TlTaO3 in Fd-3m by DFT (PBEsol) → hole mass (harmonic mean over directions) 0.725 m_e
orthorhombic FeGe<sub>4</sub>O<sub>4</sub> in #72 by PBEsol+DMFT → calculated band gap 0.00 eV
Mg2Hf2Mn in I4/mmm by PET-OMat-S (machine-learned potential) → formation energy -0.04 eV/atom
rhombohedral NiCu<sub>3</sub>Al<sub>3</sub> in #160 by AM05 → density of states within about 0.2 eV of the Fermi level 0.334 states/eV per atom
rhombohedral Sb<sub>2</sub>Te<sub>3</sub> in #167, -2% [1-100] uniaxial strain by r2SCAN meta-GGA → lattice constant a 7.699 Å, lattice constant c 21.89 Å, density 5.327 g/cm³, mean distance to the nearest neighbour 2.874 Å, longest distance from Sb to its first shell of neighbours 3.521 Å, mean transverse strain 4.848 % [measured: unstrained Sb2Te3 (trigonal, R-3m): density = 6.47 g/cm³]
PtNiAl2 in Fm-3m by revTPSS → density of states within about 0.4 eV of the Fermi level 0.413 states/eV per atom
tetragonal AuBiOSe in #129, fixed AgBiOSe cell by r2SCAN meta-GGA → calculated band gap 0.19 eV
rhombohedral Cr<sub>2</sub>SnC in #160 by HSE06 hybrid DFT → formation energy 0.18 eV/atom
rhombohedral RbIF<sub>6</sub> in #166 by HSEsol → calculated smallest direct gap 5.161 eV, median energy of the optical transitions 9.491 eV
tetragonal Fe<sub>7</sub>Ru<sub>3</sub>PdNi<sub>3</sub> in #99 by DFT (PBEsol) (remark: doubtful) → formation energy 0.06 eV/atom
rhombohedral CaZnCdWO<sub>6</sub> in #146 by LMBJ → hole mass (harmonic mean over directions) 2.946 m_e
trigonal Ni<sub>2</sub>AuCuSn<sub>4</sub> in #164 by DFT (PBEsol) → volume 18.3 Å³/atom
tetragonal PtMn in #123, +1.5% [100] uniaxial strain by DFT (PBEsol) → density 14.82 g/cm³, mean distance to the nearest neighbour 2.679 Å, shortest distance from Pt to its first shell of neighbours 2.679 Å, longest distance from Pt to its first shell of neighbours 2.783 Å, mean transverse strain -0.356 %
orthorhombic Ti<sub>5</sub>In in #65, +0.75% [010] uniaxial strain by r2SCAN meta-GGA → density of states within about 0.2 eV of the Fermi level 1.271 states/eV per atom
hexagonal PdTe in #186 by DFT (PBEsol) → volume 25.4 Å³/atom [measured: PdTe (P63/mmc): volume = 21.17 Å³/atom (diffraction)]
triclinic ordered NiBr<sub>0.5</sub>Cl<sub>1.5</sub> in #2, P-1 ordered phase, 50% dissimilar pairs by r2SCAN+rVV10 (remark: doubtful: the gap is so narrow that the bands may be inverted) → electron effective mass 1.08 m_e
Cs3Rb2CuSbAs in R3m by r2SCAN meta-GGA → calculated band gap 1.32 eV
orthorhombic Y<sub>4</sub>AgAl<sub>3</sub> in #25 by r2SCAN meta-GGA → density of states within about 0.2 eV of the Fermi level 0.869 states/eV per atom
rhombohedral Cd<sub>5</sub>Mg<sub>2</sub>Se<sub>2</sub>Te<sub>5</sub> in #160 by r2SCAN meta-GGA → calculated smallest direct gap 1.024 eV
orthorhombic ordered HgSi<sub>0.25</sub>Ge<sub>0.75</sub> in #25 by r2SCAN meta-GGA → density 8.026 g/cm³, mean distance to the nearest neighbour 2.587 Å, lattice constant a 3.852 Å, lattice constant b 3.913 Å, lattice constant c 14.39 Å, mean distance from the Hg site to its 4 nearest neighbours 2.846 Å
Hf3Zr2N4 in C2/m, +2.4% biaxial strain in the (001) plane by DFT (PBEsol) → volume 13.2 Å³/atom
monoclinic K<sub>2</sub>Ag<sub>3</sub>Br<sub>5</sub> in #12 by HSE06 hybrid DFT → calculated band gap 3.24 eV
monoclinic AuCl<sub>3</sub> in #14, at p = 4 GPa by MACE-MPA-0+D3(BJ) (machine-learned potential) → volume 22.1 Å³/atom [measured: AuCl3 (P21/c) at ambient pressure: volume = 26.81 Å³/atom (diffraction)]
rhombohedral Al<sub>3</sub>ScO<sub>6</sub> in #148 by DFT (PBEsol) (remark: doubtful) → hole mass (harmonic mean over directions) 4.073 m_e